1. ordered Ta0.375Nb0.625N in P-6m2, P-6m2 order with 19% unlike pairs: MACE-MPA-0 (machine-learned potential) atomic volume 10.9 Å³/atom
2. NiAs-type AlAs in P6_3/mmc, +1% uniaxial strain along [0001]: OFR2 atomic volume 18.1 Å³/atom [experiment: unstrained AlAs (F-43m): volume = 22.67 Å³/atom (diffraction)]
3. Nb2O5 in P-1, at 8 GPa: HSE06+D3 atomic volume 10.5 Å³/atom [experiment: Nb2O5 (C2/c) at ambient pressure: volume = 11.91 Å³/atom (diffraction)]
4. PtS in P4_2/m: PET-OMAD-S (machine-learned potential) atomic volume 16.8 Å³/atom [experiment: PtS (P42/mmc): volume = 18.36 Å³/atom (diffraction)]
5. Au9AgIn2 in I4/mmm, I4/mmm order with 56% unlike pairs: DFT-PBEsol atomic volume 17.5 Å³/atom
6. MoSTe in P3m1: r2SCAN+rVV10 atomic volume 21.6 Å³/atom
7. ordered Sc0.6Ga0.4N in I-4m2: PET-MAD-S 1.6 (machine-learned potential) atomic volume 13.1 Å³/atom
8. YNi4Cd in F-43m, -0.5% biaxial strain in the (001) plane: DFT-PBEsol atomic volume 13.8 Å³/atom